crystal & symmetry & system & functional & remark & volume [A^3/atom] & experiment \\
\hline
Ba$_{2}$SrTi$_{3}$O$_{9}$ & P4mm, No. 99 & - & PET-OMat-S (machine-learned potential) & - & 13.1 & - \\
hexagonal KZn₄AsO₃ & P6̄m2 & - & DFT-PBE & - & 17.1 & - \\
In$_{5}$PAs$_{4}$ & I-4m2, No. 119 & - & GFN1-xTB (tight binding) & - & 27.8 & - \\
gallium antimonide & Fm-3m, No. 225 & - & DFT-PBEsol & - & 23.1 & - \\
Sc$_{3}$CoC$_{4}$ & Immm, No. 71 & - & DFT-PBE & - & 11.1 & volume 11.11 Å³/atom (293 K, diffraction) \\
Cd$_{2}$SSe & P-6m2, No. 187 & +1.2% (0001) biaxial strain & DFT-r2SCAN & - & 22.3 & - \\
PbSi4 & R3m & - & DFT-PBEsol & - & 23.3 & - \\
KYIn$_{2}$Sb$_{2}$ & Pmm2, No. 25 & at p = 3 GPa & DFT-PBE & - & 27.5 & - \\
PbTiO$_{2}$Te & P4/mmm, No. 123 & - & SevenNet-0 (machine-learned potential) & - & 18.5 & - \\
scandium monogermanide & Cmcm, No. 63 & - & MACE-MPA-0 (machine-learned potential) & - & 19.2 & - \\
gamma-TaNO & - & - & SevenNet-l3i5 (machine-learned potential) & - & 13.8 & volume 13.51 Å³/atom (diffraction) \\
LiInPCl & R3m, No. 160 & - & CHGNet 0.3.0+D3(BJ) (machine-learned potential) & - & 20.7 & - \\
wurtzite gallium phosphide & - & +1.5% (11-20) biaxial strain & PET-MAD-S 1.6 (machine-learned potential) & - & 20.7 & unstrained GaP (F-43m): volume 20.24 Å³/atom (diffraction) \\
Cd$_{3}$Zn$_{2}$S$_{3}$Se$_{2}$ & R3m, No. 160 & ε_[1-100] = -4.5%, uniaxial & PET-OMAD-S (machine-learned potential) & - & 23.4 & - \\
iron & Fm-3m, No. 225 & - & SevenNet-0 (machine-learned potential) & - & 10.7 & volume 11.58 Å³/atom (diffraction) \\
BeSnCTe & I2$_{1}$2$_{1}$2$_{1}$, No. 24 & - & DFT-PBEsol & - & 19.0 & - \\
CdZnTe$_{2}$ & P3m1, No. 156 & - & DFT-PBEsol & - & 31.1 & - \\
Cd$_{4}$ZnHgTe$_{6}$ & Pm, No. 6 & - & DFT-r2SCAN & - & 34.1 & - \\
WSSe & P-6m2, No. 187 & P-6m2 ordered phase, 7% dissimilar pairs & GFN1-xTB (tight binding) & - & 17.8 & - \\
Ba$_{2}$NbSnO$_{6}$ & P4/mmm, No. 123 & -2.25% (001) biaxial strain & PET-MAD-S 1.6 (machine-learned potential) & - & 13.6 & - \\
high-temperature clinoenstatite (MgSiO3) & C2/c & - & PET-OMat-S (machine-learned potential) & - & 10.5 & MgSiO3 (Pbca): volume 10.42 Å³/atom (diffraction) \\
rutile tungsten dioxide & - & - & DFT (LDA) & - & 10.8 & WO2 (P21/c): volume 11.09 Å³/atom (diffraction) \\
rock-salt manganese(II) oxide & Fm-3m, No. 225 & - & MACE-MPA-0 (machine-learned potential) & not the ground state & 11.7 & volume 10.98 Å³/atom (diffraction) \\
GeSi$_{2}$O$_{6}$ & C222, No. 21 & ε_[001] = -2%, uniaxial & DFT-PBE & - & 15.1 & - \\
BaPSe$_{3}$ & P2$_{1}$/c, No. 14 & - & DFT-PBE & - & 30.1 & volume 28.68 Å³/atom (diffraction) \\
CSi$_{7}$ & Amm2, No. 38 & +2.4% (100) biaxial strain & DFT-PBEsol & - & 17.9 & - \\
beta-antimony(III) telluride & - & at p = 2 GPa & PBE+D3(BJ) & - & 29.3 & Sb2Te3 (R-3m) at ambient pressure: volume 31.97 Å³/atom (302 K, diffraction) \\
Ir$_{2}$PtPdSi$_{4}$ & Pm, No. 6 & +0.8% (001) biaxial strain & PET-MAD-S 1.6 (machine-learned potential) & - & 14.7 & - \\
GaAsP$_{2}$S$_{6}$ & R3, No. 146 & - & rVV10 & - & 23.2 & - \\
La$_{3}$ScO$_{6}$ & Cm, No. 8 & - & DFT-PBEsol & - & 15.3 & - \\
MoPtS$_{4}$ & P-6m2, No. 187 & ε_[11-20] = +1.6%, uniaxial & PBE+D3(BJ) & - & 18.0 & - \\
Li4YTaO6 & C2 & - & SevenNet-l3i5 (machine-learned potential) & - & 10.6 & - \\